Computed values

We ran HISS on Ag2O (P42/mnm) and found that its highest zone-centre vibration of the computed cell is 446.4 cm⁻¹. When Nb6CN5 (#164) is calculated with PET-OMat-S (machine-learned potential), the elastic constant C44 is 169.3 GPa, the Poisson's ratio (Hill average) is 0.314, the longitudinal speed of sound in a polycrystal is 7.412 km/s, the transverse speed of sound in a polycrystal is 3.861 km/s and the elastic Debye temperature is 575.3 K. When Ti6RhNi (#200) is calculated with MACE-MPA-0 (machine-learned potential), the longitudinal speed of sound in a polycrystal is 5.314 km/s, the transverse speed of sound in a polycrystal is 2.207 km/s and the elastic Debye temperature is 299.8 K. When MgCd2S3 (#119) is calculated with PBEsol, the elastic constant C33 is 71.04 GPa, the elastic constant C44 is 26.10 GPa, the Poisson's ratio (Hill average) is 0.367, the longitudinal speed of sound in a polycrystal is 4.588 km/s, the transverse speed of sound in a polycrystal is 2.099 km/s and the elastic Debye temperature is 244.2 K. When InGe (#227) is calculated with r2SCAN, the volume is 22.6 Å³/atom. We ran TPSS on Zr2Se (P63/mmc) and found that its density of states within about 0.2 eV of the Fermi level is 0.529 states/eV per atom. We ran PET-OMAD-S (machine-learned potential) on chalcopyrite MgSiN2 ((001) in-plane biaxial strain of +1%) and found that its energy relative to the unstrained cell is 1.097 meV/atom and its mean in-plane stress, positive in tension is 1.579 GPa. We ran PBEsol+DMFT on ZrVBr6 (#162) (at a pressure of 3 GPa) and found that its largest lasting moment of a d shell in the paramagnet is 2.896 μB and its largest instantaneous moment of a d shell is 3.043 μB. We ran mBEEF on TaNbWC2 (#10) (remark: doubtful: it includes the strain energy of another functional's geometry) and found that its formation energy is -0.37 eV/atom. We ran PBEsol on NaLiTe (F-43m) and found that its mean electron effective mass is 0.23 m_e. We ran SevenNet-0 (machine-learned potential) on Ga5N2As2Sb (#160) ((0001) in-plane biaxial strain of +2%) and found that its lowest optical phonon at the zone centre (negative if imaginary) is 30.59 cm⁻¹. When Mg2Zn3Al (#166) is calculated with PET-OMAD-S (machine-learned potential) (remark: without LO-TO splitting), the highest zone-center phonon frequency is 353 cm-1. We ran TASK on BaZnOPo (#186) and found that its mean electron effective mass is 0.17 m_e. We ran PBEsol on Sr2YScPt4Zn2 (#21) and found that its formation energy is -0.82 eV/atom. When SnO2 (#61) ((001) in-plane biaxial strain of +0.5%) is calculated with r2SCAN+rVV10, the energy relative to the unstrained cell is 0.671 meV/atom and the mean in-plane stress, positive in tension is 1.885 GPa. We ran PET-MAD-S 1.6 (machine-learned potential) on BaCaAg2P2 (#164) and found that its volume is 23.4 Å³/atom. When VF5 (#9) is calculated with rVV10 (remark: without LO-TO splitting), the highest zone-center phonon frequency is 798 cm-1. When YLu3Ni4Sb4 (P-43m) is calculated with PET-OMat-S (machine-learned potential), the mean lattice thermal conductivity at 300 K is 6.000 W/(m K) and the mean lattice thermal conductivity at 300 K with a single isotope of each element is 6.060 W/(m K). When ThCr2Si2-type LaCo2P2 (at a pressure of 4 GPa) is calculated with MACE-MPA-0 (machine-learned potential) (remark: without LO-TO splitting), the highest zone-center phonon frequency is 351 cm-1. Experiment gives LaCo2P2 (I4/mmm) at ambient pressure a highest zone-centre phonon of 347.6 cm⁻¹ (single crystal, Raman). When Y3AsTe2 (#164) is calculated with PBEsol, the lowest optical phonon at the zone centre (negative if imaginary) is 85.49 cm⁻¹. When MgSc2Se2Te2 (#1) is calculated with LDA, the mean electron effective mass is 1.49 m_e. We ran PBEsol on SnGe (#51) (at a pressure of 2 GPa) and found that its volume is 27.6 Å³/atom. When TiWS2Te2 (#187) is calculated with r2SCAN+rVV10 (remark: without LO-TO splitting), the highest zone-center phonon frequency is 366 cm-1. We ran PBEsol on open-framework Si (Si24) and found that its calculated smallest direct gap is 0.479 eV. In the lab, it shows a smallest direct gap of 1.39 eV (powder, optical absorption edge). When NaCaLaBr6 (#143) is calculated with PBEsol, the static dielectric constant is 11.5. When MgZrPd2 (Fm-3m) is calculated with SevenNet-0 (machine-learned potential), the volume is 17.8 Å³/atom. We ran PET-OMat-S (machine-learned potential) on CsNaMg2P2 (#99) and found that its elastic constant C44 is 4.18 GPa, its Poisson's ratio (Hill average) is 0.272, its longitudinal speed of sound in a polycrystal is 3.675 km/s, its transverse speed of sound in a polycrystal is 2.058 km/s and its elastic Debye temperature is 225.6 K. When Sr4Ti3O10 (#139) ((001) in-plane biaxial strain of -0.5%) is calculated with TM, the energy relative to the unstrained cell is 0.815 meV/atom and the mean in-plane stress, positive in tension is -1.746 GPa. We ran RS-DDH on NaIrSe2 (#166) and found that its calculated band gap is 1.39 eV. We ran r2SCAN on B3PAsSb (#156) (uniaxial strain ∥ [0001]: -0.8%) and found that its mean transverse strain is 0.090 %. When Cd6TeS4Se (Cm) is calculated with PBEsol (remark: doubtful), the static dielectric constant is 10.4. When Pt3TeSSe4 (#8) is calculated with rVV10, the formation energy is -0.35 eV/atom.